DFT results

Zr3TiO8 (I-42m) | MACE-MPA-0 (machine-learned potential) | volume 11.5 Å³ per atom
NiZnSn2 (P-3m1), under 7.5 GPa pressure | r²SCAN | density of states within about 0.2 eV of the Fermi level 0.339 states/eV per atom | mean Fermi velocity 9.758 10⁵ m/s
sphalerite (ZnS), (001) biaxial strain, ε_∥ = +1%, ε_⊥ = 0 | Stillinger-Weber (force field) (remark: without LO-TO splitting) | highest zone-center phonon 465 cm⁻¹; vs lab value: unstrained ZnS (F-43m): highest zone-centre phonon = 276.9 cm⁻¹ (inelastic neutron scattering at room temperature)
cubic SrTiO3, (001) plane strained biaxially by +1% | DFT-LDA | lowest optical phonon at the zone centre (negative if imaginary) -98.40 cm⁻¹ | mean electronic relative permittivity 6.390; vs lab value: unstrained SrTiO3 (perovskite, Pm-3m): electronic permittivity = 5.2
zinc-blende InP (F-43m), +1% uniaxial strain along [111] | GFN1-xTB (tight binding) (remark: without LO-TO splitting) | highest zone-center phonon 331 cm⁻¹; vs lab value: unstrained InP (zinc blende (B3), F-43m): highest zone-centre phonon = 306.9 cm⁻¹ (confocal micro-Raman)
AgInAsI (R3m), -1.5% biaxial strain in the (11-20) plane | DFT-LDA | strain normal to the (11-20) plane 1.468 %
GePdNi2Si4 (Pm) | GGA-PBE | volume 15.1 Å³ per atom
LuV2Fe10 (Immm) | GGA-PBE | volume 12.7 Å³ per atom
CaPd5 (P6/mmm) | PET-OMAD-S (machine-learned potential) | lowest optical phonon at the zone centre (negative if imaginary) 59.90 cm⁻¹
Nb4C3Si MAX phase | GGA-PBE (remark: doubtful) | density of states within about 0.4 eV of the Fermi level 0.400 states/eV per atom
GaAlAsSb (Pmm2) | r²SCAN (remark: without LO-TO splitting) | highest zone-center phonon 349 cm⁻¹
Co2Pt5NiSi8 (Cm) | MACE-MPA-0 (machine-learned potential) | volume 14.0 Å³ per atom
In3AlO6 (R3), +0.5% biaxial strain in the (11-20) plane | GGA-PBEsol (remark: doubtful) | hole mass (harmonic mean over directions) 2.408 m_e
KLaZr2O6 (Amm2) | SevenNet-l3i5 (machine-learned potential) | volume 14.8 Å³ per atom
FeGe2 (Fmmm), (110) plane strained biaxially by +1% | GGA-PBEsol (remark: doubtful: the run may have ended in a false, metastable or unconverged electronic or spin state) | density of states within about 0.4 eV of the Fermi level 0.488 states/eV per atom | largest spin moment on one atom 1.290 μB; vs lab value: unstrained FeGe2 (I4/mcm): ordered moment = 1 μB (for Fe, 4.2 K, approximate)
Sc3BSn (Pm-3m) | GGA-PBE | density 4.356 g/cm³ | mean distance to the nearest neighbour 2.520 Å | lattice constant a 4.654 Å | mean distance from the Sn site to its 12 nearest neighbours 3.291 Å; vs lab value: a = 4.571 Å (diffraction)